Simulation summary

## Ga4Se3S (space group P3m1), -4.5% biaxial strain in the (0001) plane
HSE06@PBE results
computed smallest valence-to-conduction band gap at the same k-point: 2.942 eV

## VTa3O10 (space group Pm), at 15 GPa
r2SCANh results
computed smallest valence-to-conduction band gap at the same k-point: 2.913 eV

## rhombohedral GaLaO3 (space group R-3c), started as R-3c
vdW-DF-cx results
computed smallest valence-to-conduction band gap at the same k-point: 3.596 eV
measured: GaLaO3 (Pnma): band gap 4.4 eV

## HfSi2N4 (space group Cc)
PBE0@PBE results
computed smallest valence-to-conduction band gap at the same k-point: 3.983 eV

## LiAsF6 (space group R-3), +3% biaxial strain in the (10-10) plane
HSE06@PBE results
computed smallest valence-to-conduction band gap at the same k-point: 7.329 eV

## cubic perovskite SnPbO3, at 5 GPa
DFT (LDA) results
computed smallest valence-to-conduction band gap at the same k-point: 2.953 eV
measured: SnPbO3 (Fd-3m) at ambient pressure: band gap 2.8 eV (powder, UV-vis diffuse reflectance)

## wurtzite ZnO (space group P63mc), +0.75% uniaxial strain along [11-20]
HSE06@PBE results
computed smallest valence-to-conduction band gap at the same k-point: 2.569 eV
measured: unstrained ZnO (P63mc): band gap 3.3 eV (298 K)

## NbScSr2O6 (space group Amm2), -3% biaxial strain in the (010) plane
HSEsol results
computed smallest valence-to-conduction band gap at the same k-point: 2.440 eV